First-principles data

When MgYSc2Zn4 in R-3m, no. 166 is calculated with PET-OMat-S (machine-learned potential), the C44 is 31.53 GPa and the Poisson's ratio (Hill) is 0.275.

We ran PBEsol on Sr4Te3 in R-3m, no. 166 and found that its C44 is 15.22 GPa, its Poisson's ratio (Hill) is 0.275, its aggregate compressional wave velocity VP is 3.253 km s⁻¹, its transverse sound velocity vt of the polycrystalline aggregate is 1.812 km s⁻¹ and its Debye temperature from elastic wave velocities is 176.4 K.

We ran PBEsol on YZrZn2 in Fm-3m, no. 225 and found that its C44 is 51.44 GPa, its Poisson's ratio (Hill) is 0.328, its aggregate compressional wave velocity VP is 4.493 km s⁻¹, its transverse sound velocity vt of the polycrystalline aggregate is 2.275 km s⁻¹ and its Debye temperature from elastic wave velocities is 281.2 K.

We ran PBEsol on CuGa2AsTe2 in F222, no. 22 (remark: doubtful: it relaxed to a cell whose proportions differ from the given one's by over 8%) and found that its C44 is 38.57 GPa, its Poisson's ratio (Hill) is 0.291, its aggregate compressional wave velocity VP is 4.146 km s⁻¹, its transverse sound velocity vt of the polycrystalline aggregate is 2.253 km s⁻¹ and its Debye temperature from elastic wave velocities is 254.1 K.

We ran PET-MAD-S 1.6 (machine-learned potential) on WTiSi2C4 in P3m1, no. 156 (remark: doubtful: the cell is unstable against strain in DFT) and found that its C44 is 75.69 GPa, its Poisson's ratio (Hill) is 0.279, its aggregate compressional wave velocity VP is 7.461 km s⁻¹, its transverse sound velocity vt of the polycrystalline aggregate is 4.134 km s⁻¹ and its Debye temperature from elastic wave velocities is 604.1 K.

We ran PET-OMAD-S (machine-learned potential) on Sc2CuGa3 in P3m1 and found that its C44 is 71.49 GPa, its Poisson's ratio (Hill) is 0.212, its aggregate compressional wave velocity VP is 5.355 km s⁻¹, its transverse sound velocity vt of the polycrystalline aggregate is 3.236 km s⁻¹ and its Debye temperature from elastic wave velocities is 416.4 K.

When Sc4AlN3 in P6_3/mmc, no. 194 is calculated with MACE-MPA-0 (machine-learned potential), the C44 is 80.66 GPa and the Poisson's ratio (Hill) is 0.181.

We ran SevenNet-0 (machine-learned potential) on Ca2CuAu in Cmmm, no. 65 and found that its C44 is 20.44 GPa, its Poisson's ratio (Hill) is 0.319, its aggregate compressional wave velocity VP is 3.382 km s⁻¹, its transverse sound velocity vt of the polycrystalline aggregate is 1.743 km s⁻¹ and its Debye temperature from elastic wave velocities is 203.6 K.

When Ba4HfSnRu2O12 in R-3m, no. 166 is calculated with MACE-MPA-0 (machine-learned potential), the C44 is 2.99 GPa, the maximum phonon frequency at Γ (simulation cell) is 760.7 cm-1, the ΔE_mix vs. R-3m Ba4HfRu3O12 and R-3m Ba4HfSn3O12 is 35.28 meV per atom and the Poisson's ratio (Hill) is 0.402.

When Ca3CuN2O in P4/mmm, no. 123 is calculated with MACE-MPA-0 (machine-learned potential), the C44 is 20.18 GPa, the Poisson's ratio (Hill) is 0.301, the aggregate compressional wave velocity VP is 6.122 km s⁻¹, the transverse sound velocity vt of the polycrystalline aggregate is 3.267 km s⁻¹ and the Debye temperature from elastic wave velocities is 438.6 K.

When BaLaAl2Ge2 in P-3m1, no. 164 is calculated with PET-OMAD-S (machine-learned potential), the C44 is 41.98 GPa, the Poisson's ratio (Hill) is 0.258, the aggregate compressional wave velocity VP is 4.262 km s⁻¹, the transverse sound velocity vt of the polycrystalline aggregate is 2.433 km s⁻¹ and the Debye temperature from elastic wave velocities is 274.4 K.

When HfTi2Al4 in I4/mmm, no. 139 is calculated with PET-OMAD-S (machine-learned potential), the C44 is 65.70 GPa, the Poisson's ratio (Hill) is 0.242, the aggregate compressional wave velocity VP is 5.905 km s⁻¹, the transverse sound velocity vt of the polycrystalline aggregate is 3.446 km s⁻¹ and the Debye temperature from elastic wave velocities is 445.1 K.

We ran PBEsol on LaNiBi in F-43m, no. 216 and found that its C44 is 28.40 GPa, its Poisson's ratio (Hill) is 0.277, its aggregate compressional wave velocity VP is 3.852 km s⁻¹, its transverse sound velocity vt of the polycrystalline aggregate is 2.138 km s⁻¹ and its Debye temperature from elastic wave velocities is 244.9 K.

When MnRh5In4 in P4/mmm, no. 123 is calculated with MACE-MPA-0 (machine-learned potential), the C44 is 81.02 GPa, the Poisson's ratio (Hill) is 0.338, the aggregate compressional wave velocity VP is 4.630 km s⁻¹, the transverse sound velocity vt of the polycrystalline aggregate is 2.293 km s⁻¹ and the Debye temperature from elastic wave velocities is 301.4 K.

When NiAuSnBi in P3m1, no. 156 is calculated with MACE-MPA-0 (machine-learned potential), the C44 is 34.59 GPa, the Poisson's ratio (Hill) is 0.346, the aggregate compressional wave velocity VP is 3.294 km s⁻¹, the transverse sound velocity vt of the polycrystalline aggregate is 1.597 km s⁻¹ and the Debye temperature from elastic wave velocities is 191.2 K.

We ran PET-OMat-S (machine-learned potential) on MnCo4Te6 in R-3, no. 148 (remark: not the ground state) and found that its C44 is 41.53 GPa, its maximum phonon frequency at Γ (simulation cell) is 213.4 cm-1, its ΔE_mix vs. R-3 Co5Te6 and R-3 Mn5Te6 is 22.12 meV per atom, its Poisson's ratio (Hill) is 0.302, its aggregate compressional wave velocity VP is 3.928 km s⁻¹ and its transverse sound velocity vt of the polycrystalline aggregate is 2.091 km s⁻¹.

When Ir4Rh5Ni in P4/mmm, no. 123 is calculated with MACE-MPA-0 (machine-learned potential), the C44 is 200.5 GPa, the Poisson's ratio (Hill) is 0.284, the aggregate compressional wave velocity VP is 5.916 km s⁻¹, the transverse sound velocity vt of the polycrystalline aggregate is 3.250 km s⁻¹ and the Debye temperature from elastic wave velocities is 447.9 K.

We ran PET-OMat-S (machine-learned potential) on KLi2AcBi2 in P-3m1, no. 164 and found that its C44 is 14.36 GPa, its Poisson's ratio (Hill) is 0.166, its aggregate compressional wave velocity VP is 2.655 km s⁻¹, its transverse sound velocity vt of the polycrystalline aggregate is 1.681 km s⁻¹ and its Debye temperature from elastic wave velocities is 172.5 K.

When HfNiGe2 in P4/nmm, no. 129 is calculated with MACE-MPA-0 (machine-learned potential), the C44 is 87.33 GPa, the Poisson's ratio (Hill) is 0.263, the aggregate compressional wave velocity VP is 4.676 km s⁻¹, the transverse sound velocity vt of the polycrystalline aggregate is 2.651 km s⁻¹ and the Debye temperature from elastic wave velocities is 347.6 K.

We ran GFN1-xTB (tight binding) on SiBi4Te7 in P-3m1, no. 164 and found that its C44 is 38.36 GPa and its Poisson's ratio (Hill) is 0.413.

When Mg8Ag6Sn in R-3, no. 148 is calculated with MACE-MPA-0 (machine-learned potential), the C44 is 20.99 GPa, the Poisson's ratio (Hill) is 0.307, the aggregate compressional wave velocity VP is 3.931 km s⁻¹, the transverse sound velocity vt of the polycrystalline aggregate is 2.076 km s⁻¹ and the Debye temperature from elastic wave velocities is 247.9 K.

We ran SevenNet-0 (machine-learned potential) on SrRuO3 in R-3m and found that its C44 is 3.43 GPa, its maximum phonon frequency at Γ (simulation cell) is 647.1 cm-1 and its Poisson's ratio (Hill) is 0.430. Experimentally, SrRuO3 (Pnma) has a Poisson's ratio of 0.343 (polycrystal, 97% dense, ultrasonic pulse-echo).

When Hf3Ti4C2N5 in R3m is calculated with PET-OMat-S (machine-learned potential), the C44 is 170.0 GPa and the Poisson's ratio (Hill) is 0.233.

When LaZrPd2 in P4/mmm, no. 123 is calculated with PET-OMat-S (machine-learned potential), the C44 is 13.80 GPa, the Poisson's ratio (Hill) is 0.391, the aggregate compressional wave velocity VP is 3.650 km s⁻¹, the transverse sound velocity vt of the polycrystalline aggregate is 1.543 km s⁻¹ and the Debye temperature from elastic wave velocities is 186.1 K.